M06-SX gives V4Mo3Ru2 [P-3m1, trigonal] (at 8 GPa) a calculated band gap of 0.00 eV. PBEsol gives IrCoIn2 [P4/mmm, tetragonal] a calculated band gap of 0.00 eV. r²SCAN predicts that Ga5Al2P3Sb4 [R3m, rhombohedral] has a calculated band gap of 0.00 eV. r²SCAN predicts that HfRh4In2Si [P4/mmm, tetragonal] (+2% (001) biaxial strain) has a calculated band gap of 0.00 eV. sX-LDA predicts that Li2CdSn [F-43m, cubic] has a calculated band gap of 0.00 eV. evGW0@PBEsol gives W3MoO12 [I4mm] (+1% biaxial strain in the (110) plane) a calculated band gap of 1.38 eV. HSE06+D3 gives CBrN [Pmmn, orthorhombic] a calculated band gap of 6.50 eV. HSE06 gives BaReF6 [R-3m, rhombohedral] a calculated band gap of 4.06 eV. r²SCAN gives FePd5 [R32, rhombohedral] a calculated band gap of 0.00 eV. TM gives Mo2SnSe6 [Cm, monoclinic] a calculated band gap of 0.00 eV. r2SCAN+D3(BJ) gives C18H12N2O2 [P-1, triclinic] a calculated band gap of 1.33 eV. Experiment gives C18H12N2O2 (P-1) an optical gap of 2.1 eV (film, UV-Vis absorption onset). HSE06+D3 predicts that kawazulite (Bi2Te2Se) (uniaxially strained by +4.5% along [11-20], zero transverse strain) has a calculated band gap of 0.55 eV. When Bi2Te2Se (R-3m) is measured, the band gap is 0.3 eV (n-type). WC gives MgHg5S6 [R32, rhombohedral] (in the unit cell of MgHg5Se6) a calculated band gap of 0.00 eV. r²SCAN predicts that Co2AgNi5 [P2, monoclinic] (+0.75% (001) biaxial strain) has a calculated band gap of 0.00 eV. HSE06+D3(BJ) predicts that C4Br4S3 [P-1] has a calculated band gap of 2.50 eV. HSE06 gives KLiHgAs [R3m] a calculated band gap of 0.00 eV. HSE06 gives ordered CrSeCl0.5I0.5 [Pmm2, orthorhombic] a calculated band gap of 0.98 eV. HSE06 predicts that LiAu2 [Fd-3m, cubic] has a calculated band gap of 0.00 eV. HSE06 predicts that In3Al2P2N2As [Pm, monoclinic] (ε_[001] = +1%, uniaxial) has a calculated band gap of 0.00 eV. PBEsol gives Ba2NbMoO6 [Fm-3m, cubic] (at 20 GPa) (remark: not the ground state) a calculated band gap of 0.00 eV. TPSS gives zinc peroxide [Pa-3, cubic] a calculated band gap of 2.47 eV. When ZnO2 (Pa-3) is measured, the band gap is 4.6 eV (nanostructure, optical absorption). non-SCC DFTB+LJ (tight binding) predicts that C20H18 [C2, monoclinic] has a calculated band gap of 3.78 eV. GW (G0W0@HSE06) gives ScGe2SbTe5 [P3m1] (at 1 GPa) (remark: doubtful) a calculated band gap of 0.59 eV. r²SCAN gives SrNiCuSi [P63mc, hexagonal] (ε_[11-20] = +1.6%, uniaxial) a calculated band gap of 0.00 eV. PBEsol predicts that Ta5Mn3 [P4/mmm] (+2.25% uniaxial strain along [001], other dimensions held) has a calculated band gap of 0.00 eV. HSE06 gives NiCrSb2 [P63/mmc] (on the lattice of NiWSb2) a calculated band gap of 0.00 eV. HSE06 predicts that Ca2Ag2GaSn3 [Cm, monoclinic] (at 0.5 GPa) has a calculated band gap of 0.00 eV. r²SCAN gives cesium diuranate [C2/m, monoclinic] (biaxially strained by +2.25% in the (001) plane, cell otherwise fixed) a calculated band gap of 1.95 eV. PBEsol gives Au2CdGeS4 [Pmn21, orthorhombic] (in the unit cell of Au2ZnGeS4) a calculated band gap of 0.74 eV. optPBE-vdW gives Mg2CoCuO6 [R3, rhombohedral] a calculated band gap of 0.00 eV. LDA gives ordered GeS1.25Te0.75 [P3m1, trigonal] a calculated band gap of 0.00 eV. HSE03 predicts that MgTi2B6 [P6/mmm, hexagonal] has a calculated band gap of 0.00 eV.